DFT results

We ran GGA-PBE on PtCoSi2 (P21, monoclinic) (+1.5% biaxial strain in the (010) plane) and found that its mean atomic volume is 13.0 Å³/atom.
Measurements on NbN (Fm-3m) find a volume of 10.50 Å³/atom (diffraction). When zinc-blende niobium mononitride is calculated with revTPSS, the mean atomic volume is 13.6 Å³/atom.
When VBiBa2O6 (I4/m, tetragonal) is calculated with PET-OMat-S (machine-learned potential) (remark: without LO-TO splitting), the maximum zone-center phonon frequency (no LO-TO splitting) is 708 1/cm.
When Cs4SeS4 (P-43m, cubic) is calculated with AM05, the CBM effective mass is 2.48 m_0.